r²SCAN gives chalcocyanite (CuSO4) an a of 8.386 Å, a b-axis lattice constant of 6.670 Å and a c-axis lattice parameter of 4.874 Å. Measurements on it find a = 8.409, b = 6.709, c = 4.833 Å (crystal structure refinement, on the paper's own axes).
GGA-PBEsol predicts that CsCl-type CsAu has an a of 4.164 Å. Measurements on it find a = 4.258 Å (single crystal, single-crystal structure refinement).